First-principles data

Task: estimate the GGA-PBEsol result for Li1 Zn3(0001) (space group #194) (4.4 Å thick layer) (remark: doubtful: it includes the strain energy of another functional's geometry).
Answer: surface energy σ 0.90 J m⁻²

Task: estimate the GGA-PBE result for ω-Ti(0001) (6.5 Å thick layer) (remark: doubtful: it includes the strain energy of another functional's geometry).
Answer: surface energy σ 1.89 J m⁻²
Experiment gives Ti (P63/mmc) a mean surface energy of 1.7 J/m².

Task: estimate the MACE-MPA-0 (machine-learned potential) result for MgHfRe2Fe2 (space group Pm).
Answer: bulk elastic modulus 165 GPa

Task: estimate the GGA-PBEsol result for the (010) surface of WIrO4 (space group Cmmm) (10.0 Å film).
Answer: E$_{vac}$ − E$_F$ 4.78 eV

Q: What does GGA-PBE give for neutral interstitial H in Cl6 Tl2 W1 (space group #225) (relative to the pure elements, supercell of 36 atoms)?
A: The formation energy is 3.04 eV.

Task: estimate the PET-OMat-S+D3(BJ) (machine-learned potential) result for Br1 Cl1 Ti1 (space group #129).
Answer: G$_H$ 36.59 GPa, Young's modulus (Voigt–Reuss–Hill average) 89.78 GPa, C$_{11}$ 103.6 GPa, C$_{12}$ 72.37 GPa, C$_{13}$ -2.21 GPa and C$_{33}$ 151.3 GPa

Q: What does GGA-PBEsol give for Sb on the Sn site in Hf1 O4 Sn1 (space group #65) (doped at 1 in 4, biaxially strained by +3% in the (001) plane (tetragonal {001}))?
A: The calculated largest energy gap near the Fermi level is 1.297 eV and the calculated energy gap between occupied and unoccupied states is 0.000 eV.

Task: estimate the DFT-LDA result for a neutral vacancy on the P sublattice in CuAu-ordered Ga$_2$PAs (simulation box of 32 atoms).
Answer: calculated largest energy gap near the Fermi level 0.375 eV and calculated energy gap between occupied and unoccupied states 0.000 eV
Experiment gives undoped Ga2PAs (alloy, F-43m) a band gap of 2.0 eV (300 K).